rhombohedral Pb2SnCd2Te5 [R3m, no. 160] by PET-MAD-S 1.6 (machine-learned potential) => elastic constant C44 21.21 GPa
orthorhombic K2MnCrF7 [Imma, no. 74] by PBE+U => largest spin moment on one atom 4.670 μB
rhombohedral Al2O3 [R-3, no. 148], -4.5% biaxial strain in the (0001) plane by DFT (PBEsol) => theoretical band gap 6.3 eV; vs observed: unstrained Al2O3 (sapphire, R-3c): band gap 9.0 eV
VSeTe, freestanding sheet, +1% uniaxial strain along a shortest lattice vector by r2SCAN+rVV10 (remark: doubtful) => hole mass (harmonic mean over directions) 0.848 m_e
orthorhombic SiCO4 [Cmmm, no. 65], at 20 GPa by HSE06@PBE => theoretical band gap 4.2 eV
tetragonal Ru7Co [P4/mmm, no. 123], +1.6% uniaxial strain along [001], other dimensions held by GFN1-xTB (tight binding) => energy relative to the unstrained cell 4.144 meV/atom, uniaxial stress, positive in tension 5.165 GPa
tetragonal Mg3F2Br4 [I4/mmm, no. 139] by DFT (PBEsol) => hole mass (harmonic mean over directions) 1.340 m_e
monoclinic In2GeSiO7 [Cm, no. 8] by r2SCAN meta-GGA => energy of formation -2.2 eV/atom
hexagonal TlGaSSe [P-6m2, no. 187] by HSE06 hybrid DFT => theoretical band gap 0.8 eV
orthorhombic BaSrZr2O6 [Pmm2, no. 25] by DFT-LDA => volume 14 Å³/atom
orthorhombic V2Se5 [Cmmm, no. 65] by LAK (remark: doubtful) => density of states within about 0.2 eV of the Fermi level 0.465 states/eV per atom, spin polarisation near the Fermi level 47.79 %
ZrNBr, freestanding sheet, -2% biaxial strain in its plane by DFT-LDA => mean electron mass 0.56 m_e
cubic SrRuO3 by DFT (PBE) => density of states within about 0.2 eV of the Fermi level 0.409 states/eV per atom, spin polarisation near the Fermi level -9.13 %, largest spin moment on one atom 1.109 μB; vs observed: SrRuO3 (Pnma): ordered moment 1.4 μB (for Ru, neutron powder diffraction)
rhombohedral Ga5P2As2Sb [R3m, no. 160] by SevenNet-0 (machine-learned potential) => elastic constant C44 21.28 GPa, Poisson's ratio (Hill average) 0.313, Vickers hardness (empirical estimate) 3.744 GPa, longitudinal speed of sound in a polycrystal 4.351 km/s, transverse speed of sound in a polycrystal 2.269 km/s, elastic Debye temperature 263.8 K
trigonal HfZr3Ru2N6 [P-3m1, no. 164] by DFT (PBE) => energy of formation -0.7 eV/atom
monoclinic HfWTi2O8 [Pm, no. 6], -1.5% uniaxial strain along [100] by SevenNet-0 (machine-learned potential) => volume 12 Å³/atom
monoclinic La2Pd2ZnSn [Pc, no. 7], -1.2% biaxial strain in the (100) plane by r2SCAN meta-GGA => volume 24 Å³/atom
tetragonal InLiO [P4/mmm, no. 123], +1% biaxial strain in the (001) plane by DFT-LDA => volume 13 Å³/atom
tetragonal ordered Zr0.5Ti0.5N [P4/mmm, no. 123] by DFT (PBEsol) => elastic constant C13 117.0 GPa, elastic constant C33 609.4 GPa, elastic constant C44 140.7 GPa, Poisson's ratio (Hill average) 0.236, longitudinal speed of sound in a polycrystal 8.888 km/s, transverse speed of sound in a polycrystal 5.223 km/s
monoclinic RbFeTe2 [C2/c, no. 15], -1.5% biaxial strain in the (100) plane by r2SCAN meta-GGA => theoretical smallest direct gap 0.866 eV
rhombohedral TiNbSi2 [R-3m, no. 166] by SevenNet-l3i5 (machine-learned potential) (remark: doubtful: it relaxed to a cell whose proportions differ from the given one's by over 8%) => energy of formation -0.4 eV/atom
orthorhombic HfZrSnSiO8 [Pmmm, no. 47] by r2SCAN meta-GGA => theoretical band gap 2.3 eV
trigonal ordered CdS0.75Se0.25 [P3m1, no. 156] by DFT (PBEsol) => shear modulus (Hill average) 16.85 GPa, Young's modulus (Hill average) 46.13 GPa, elastic constant C11 82.59 GPa, elastic constant C12 50.26 GPa, elastic constant C13 42.23 GPa
cubic Rb2InScF6 [Fm-3m, no. 225] by DFT (PBEsol) => volume 19 Å³/atom